compound  space group  case  functional  remark  result  lab value
InAl2GaAs3Sb  P1  -  SCAN  -  calculated VBM–CBM gap 0.63 eV  -
ordered Cd0.5Zn0.5Te  R3m  under 1 GPa pressure  PET-OMat-S (machine-learned potential)  -  average volume per atom 32.1 Å^3/atom  -
CsLaCl4  R-3m  on the lattice of CsLuCl4  PBEsol  -  G_Hill 12.26 GPa; modulus of elasticity (Hill average) 33.31 GPa; elastic constant C11 54.45 GPa; elastic constant C12 36.46 GPa; elastic constant C13 31.00 GPa  -
AlBP2  P1  ordered Cm structure  PBEsol  -  volumetric mass density 2.643 g/cc; average nearest-neighbor distance ⟨dNN⟩ 2.085 Å  -
Zn3Se2Te  P3m1  -  PBEsol  -  ΔEf -0.55 eV/atom  -
nickel  -  -  PBE  -  electronic DOS in a window of about ±0.2 eV centered on the Fermi energy 1.603 states/eV per atom; ⟨vF⟩ 2.914 10⁵ m/s; spin polarization near the Fermi level -78.65 %; largest local magnetic moment (spin contribution) 0.647 μB  ordered moment = 0.6 μB (for Ni, reduced to saturation at 0 K)
BiInS2Te  Imm2  -  HSE06@PBE  -  calculated lowest direct bandgap 1.951 eV  -
lead selenide  -  sheet  GFN1-xTB (tight binding)  without LO-TO splitting  top zone-centre optical mode 200 1/cm  -
chromium  Im-3m  under 9 GPa pressure  r2SCAN  -  average volume per atom 10.9 Å^3/atom  Cr (Im-3m) at ambient pressure: volume = 11.99 Å³/atom (diffraction)
aluminum arsenide  -  ε_biax = -0.75% in the (001) plane  GFN1-xTB (tight binding)  -  average volume per atom 21.6 Å^3/atom  unstrained AlAs (F-43m): volume = 22.67 Å³/atom (diffraction)
VGaSr2O6  Fm-3m  -  RPBE  -  calculated VBM–CBM gap 1.48 eV  -
NiPtSi2  Pmn21  +1.5% uniaxial strain parallel to [010]  CHGNet 0.3.0 (machine-learned potential)  -  average volume per atom 13.9 Å^3/atom  -